As₂SO₂ in P1, P1 ordered phase, 44% dissimilar pairs | DD-RSH-CAM | theoretical band-gap energy: 4.54 eV
SrAg₂Sn₃ in P6/mmm, in the SrAg₂Al₃ lattice | HSE | theoretical band-gap energy: 0.00 eV
Ir4CuZnGa2 in P4/mmm | HSE | theoretical band-gap energy: 0.00 eV
niobium disulfide in R-3m, uniaxial ε_[11-20] = -3%, ε⊥ = 0 | HISS | theoretical band-gap energy: 0.00 eV [experimental value: unstrained NbS2 (P63/mmc): band gap 0 eV (a metal, no gap)]
As₂S₂Se in R3m, in the Sb₂S₂Se lattice | B1WC | theoretical band-gap energy: 0.86 eV [experimental value: unstrained As2S2Se (amorphous): optical gap 1.79 eV (298 K, glass; edge at 15% transmission, 0.178 cm thick (absorption about 8 cm-1), optical transmission)]
Ti5W in P6/mmm | r²SCAN | theoretical band-gap energy: 0.00 eV
HfZrTi2Te8 in P2/m, -0.75% uniaxial strain along [100] | rev-vdW-DF2 | theoretical band-gap energy: 0.00 eV
Tl4MnSnF12 in R-3m, at 6 GPa | HSE | theoretical band-gap energy: 2.53 eV
RuIrCo in P3m1 | PBEsol+DMFT | theoretical band-gap energy: 0.00 eV
RbTlZn₂As₂ in P-3m1 | HSE | theoretical band-gap energy: 1.01 eV
zirconium diselenide in R-3m, in the TiSe₂ lattice | MS-PBEl | theoretical band-gap energy: 0.00 eV [experimental value: unstrained ZrSe2 (P-3m1): band gap 1.2 eV]
Al₂SbBi in P-4m2 | M11-L | theoretical band-gap energy: 1.20 eV
BaCoC₂O₆ in R-3m, spin-paired calculation | r2SCAN+rVV10 (remark: doubtful: the cells may be in different spin or electronic states, so their differences needn't come from the stated change) | theoretical band-gap energy: 0.00 eV
ScAlO3 in P63/mmc | DFT-LDA | theoretical band-gap energy: 2.70 eV
TiW₂Cu in P4mm | PBEsol+SOC | theoretical band-gap energy: 0.00 eV
Ga₄Al₄Se₇S in P3m1, +4.5% biaxial (0001) strain at constant perpendicular cell length | HSE06+D3 | theoretical band-gap energy: 1.10 eV